First-principles data

[DFT (r2SCAN)] Pt9TiHf2 (P-3m1): unit-cell parameter a = 5.630 Å, lattice parameter c = 6.888 Å, ρ = 18.97 g/cc, mean NN distance = 2.793 Å, shortest bond length from Hf to its first coordination sphere = 2.816 Å, distance from hafnium to the furthest atom in its first coordination sphere = 2.829 Å
[DFT (PBEsol)] HfScZn2 (Fm-3m): calculated band gap = 0.00 eV
[DSH] LaFBr2 (P6_3/mmc), under uniaxial strain of -0.75% in the [11-20] direction: calculated band gap = 6.45 eV
[DFT (PBEsol)] AgCuGeS2Te (Cm), biaxially strained by +3% in the (010) plane, cell otherwise fixed: avg. in-plane stress (+ = tension) = 3.963 GPa
[PET-OMAD-S (machine-learned potential)] Mg2Cd3STe4 (R3m): lowest optical phonon frequency at Γ (imaginary shown as negative) = 21.09 1/cm
[DFT (PBEsol)] ZnMnLa6N2 (I4/mmm): Voigt-Reuss-Hill Poisson ratio ν_VRH = 0.271, longitudinal wave velocity of the polycrystalline aggregate = 3.763 km s⁻¹, polycrystalline shear wave velocity = 2.110 km s⁻¹, θD from the mean sound velocity = 245.2 K
[DFT (PBEsol)] Ti4C2SbP (P-6m2): C33 = 312.7 GPa, C44 = 131.2 GPa, Voigt-Reuss-Hill Poisson ratio ν_VRH = 0.258, longitudinal wave velocity of the polycrystalline aggregate = 7.266 km s⁻¹, polycrystalline shear wave velocity = 4.153 km s⁻¹, θD from the mean sound velocity = 578.9 K
[DFT (r2SCAN)] Pd5YGe (P4/mmm): ρ = 9.806 g/cc, mean NN distance = 2.607 Å, unit-cell parameter a = 4.052 Å, lattice parameter c = 7.155 Å, mean Ge-site bond distance (CN = 8) = 2.503 Å
[hybrid DFT (HSE06)] CrMoN (P4/nmm), at the lattice parameters of NbCrN (remark: without LO-TO splitting): ω_max(Γ) = 547 1/cm
[r²SCAN+rVV10] GaIn3Te2Se2 (R3m), sheared by +2.25% between the [1-100] and [11-20] axes: calculated lowest direct bandgap = 0.304 eV
[MS-B86bl] B4AsP3 (Cm): volume per atom = 12.3 Å³/atom
[DFT (PBEsol)] AlYLaMg (F-43m): density of states within about 0.2 eV of the Fermi energy = 0.687 states/eV per atom, mean Fermi velocity ⟨vF⟩ = 2.771 10⁵ m/s, Hill shear modulus = 31.90 GPa, Hill-averaged Young's modulus = 79.13 GPa, C11 = 70.87 GPa, C12 = 40.73 GPa
[DFT (r2SCAN)] TiZr2Cu3N6 (C2/m): formation enthalpy = -0.62 eV per atom
[HSEsol] IrLaSr (Cmcm): calculated band gap = 0.00 eV
[MACE-MPA-0 (machine-learned potential)] LaRh2NiB (P4/mmm) (remark: without LO-TO splitting): ω_max(Γ) = 430 1/cm
[DFT (LDA)] SnSb2Te4 (R-3m) (remark: without LO-TO splitting): ω_max(Γ) = 165 1/cm [lab value: highest zone-centre phonon = 162.4 cm⁻¹ (rhombohedral septuple-layer, single crystal, 300 K, Raman)]
[HSE06+BSE] AlK2LiCl6 (Fm-3m): binding energy E_bind of the lowest momentum-direct exciton = 0.900 eV, RI at 589 nm (incl. excitons) = 1.815
[DFT (LDA)] AuZr2Y (P4mm): formation enthalpy = -0.35 eV per atom
[DFT (r2SCAN)] Sn7S2SeTe4 (R3m) (remark: doubtful: the gap is so narrow that the bands may be inverted): hole eff. mass (directional harmonic avg.) = 1.146 mₑ
[r²SCAN0] B1 MgTe: calculated band gap = 2.06 eV [lab value: MgTe (phase not stated): band gap = 3.49 eV]
[PET-OMat-S (machine-learned potential)] InTi2C (R3m): formation enthalpy = -0.69 eV per atom
[hybrid DFT (HSE06)] CuCrTe4 (P2/m), +3% equibiaxial strain in (100): calculated band gap = 0.00 eV
[hybrid DFT (HSE06)] LaFe2Ga2 (I4/mmm): calculated band gap = 0.00 eV
[DFT (PBEsol)] Co3Mo (Pmmn): density of states within about 0.2 eV of the Fermi energy = 0.908 states/eV per atom, near-EF spin polarization = -9.11 %, largest local spin magnetic moment μ_spin = 0.684 Bohr magnetons